{"compound": "RuCo₂Ni", "space_group": "Cm", "method": "PET-OMat-S (machine-learned potential)", "bulk elastic modulus [GPa]": 172}
{"compound": "SnPTe₃", "space_group": "Pm", "system": "Pm site ordering, fraction of unlike pairs = 67%", "method": "WC", "electronic DOS in a window of about ±0.4 eV centered on the Fermi energy [states/eV per atom]": 0.361}
{"compound": "HfO2", "space_group": "Pmn21", "method": "DFT (LDA)", "atomic volume [A^3/atom]": 10.7, "observed": "HfO2 (P21/c): volume 11.53 Å³/atom (diffraction)"}
{"compound": "Cd3ZnTe4", "space_group": "R3m", "method": "DFT-PBEsol", "formation energy [eV per atom]": -0.37}
{"compound": "SmOBr", "space_group": "R3̄m", "method": "SevenNet-l3i5 (machine-learned potential)", "Hill shear modulus [GPa]": 9.70, "Hill-averaged Young's modulus [GPa]": 25.35, "c11 [GPa]": 89.34, "c12 [GPa]": 32.36, "c13 [GPa]": 6.48, "c33 [GPa]": 12.85}
{"compound": "MnPd3Zn4", "space_group": "P4/mmm", "system": "+1% biaxial strain in the (001) plane", "method": "MACE-MPA-0 (machine-learned potential)", "E_strained − E_unstrained [meV atom⁻¹]": 0.465, "⟨σ∥⟩ (tension positive) [GPa]": 0.563}
{"compound": "TiPdPb", "space_group": "F4̄3m", "method": "r2SCAN0", "theoretical Eg (direct) [eV]": 2.377}
{"compound": "RhLi₇", "space_group": "Fm3̄m", "method": "DFT-PBEsol", "electronic DOS in a window of about ±0.2 eV centered on the Fermi energy [states/eV per atom]": 0.401}
{"compound": "TiCrIrZn", "space_group": "F4̄3m", "system": "ε_[001] = -3%, uniaxial", "method": "DFT-PBEsol", "theoretical band gap [eV]": 0.00}
{"compound": "BeNa₂SiTeSe₃", "space_group": "P1", "method": "PET-MAD-S 1.6 (machine-learned potential)", "atomic volume [A^3/atom]": 25.0}
{"compound": "MnNi₅Ga₄", "space_group": "P4/mmm", "method": "BEEF-vdW", "magnetization M [μB per atom]": 0.43}
{"compound": "Au4AlGa3O8", "space_group": "P1", "method": "DFT (r2SCAN)", "hole conductivity effective mass (directional harmonic mean) [m₀]": 1.008}
{"compound": "YCr₂Si₂", "space_group": "I4/mmm", "method": "mBEEF", "electronic DOS in a window of about ±0.2 eV centered on the Fermi energy [states/eV per atom]": 0.400, "maximum site-projected spin moment [Bohr magnetons]": 3.265}
{"compound": "Ge₂ZnO₃", "space_group": "P2₁/m", "system": "in the Sn₂ZnO₃ lattice", "method": "HLE16", "electron effective mass [m₀]": 0.76}
{"compound": "IrNi₅Cu₄", "space_group": "P4/mmm", "method": "PET-OMat-S (machine-learned potential)", "bulk elastic modulus [GPa]": 189}
{"compound": "In₃Au₂Co₂Sb₃", "space_group": "P3m1", "method": "DFT (r2SCAN)", "bulk elastic modulus [GPa]": 89}